Simulation summary

Formula	Space group	System	Functional	Remark	Average volume per atom [Å³ per atom]	measured
TaZrV2N4	Pmm2	-	HSE12s	-	10	-
CaPdAu4	Amm2	-	HSE06	-	20	-
Cu4SnPbTe6	Cm	-	r²SCAN	-	29	-
Ti2NbSi2	P4/mbm	-	r2SCAN+SOC	-	15	-
NaTlTeSe4	Cm	-	LDA	-	26	-
CaAg2Ge2	I4/mmm	-1% uniaxial strain along [110]	OFR2	-	20	unstrained CaAg2Ge2 (I4/mmm): volume 20.49 Å³/atom (diffraction)
CuPtAgAl	F-43m	-	TM	-	14	-
Ga4B2As3Sb3	P3m1	+1.5% biaxial strain in the (0001) plane	MACE-MPA-0 (machine-learned potential)	-	24	-
PdCd2Au	Fmmm	-	HSE06	doubtful: it relaxed to a cell whose proportions differ from the given one's by over 8%	18	-
HfZrTi2N2	Pm	-	TM	-	14	-
LaIr2P2	I4/mmm	at 6 GPa	optB88-vdW	-	18	-
BaSr3Cu2O4Se2	I4mm	-	SevenNet-0 (machine-learned potential)	-	19	-